1. In5Pd6Ba3 (Immm, #71): DFT (r2SCAN) modulus of elasticity in shear 17 GPa, Young's modulus 46 GPa
2. Bi14Te13Se8 (R-3, #148): r2SCAN+rVV10 modulus of elasticity in shear 18 GPa, Young's modulus 46 GPa
3. anti-B-sesquioxide-type Mg3N2 (C2/m): DFT (r2SCAN) modulus of elasticity in shear 76.9 GPa, Young's modulus 191 GPa
4. Rh2As (Pnma): DFT (r2SCAN) modulus of elasticity in shear 44 GPa, Young's modulus 123 GPa
5. strontium imide (Pnma, #62): DFT (r2SCAN) modulus of elasticity in shear 34 GPa, Young's modulus 85 GPa
6. VTi7N8 (Fm-3m, #225): DFT (r2SCAN) modulus of elasticity in shear 202 GPa, Young's modulus 491 GPa
7. wurtzite indium(III) phosphide: r2SCAN+rVV10 modulus of elasticity in shear 33 GPa, Young's modulus 86 GPa; vs experiment: InP (F-43m): shear modulus 34.3 GPa (isotropic average of measured elastic constants); InP (zincblende, F-43m): Young's modulus 93.8 GPa (isotropic polycrystal average)
8. ScCu3Se3 (R-3, #148): r2SCAN+rVV10 modulus of elasticity in shear 34 GPa, Young's modulus 89 GPa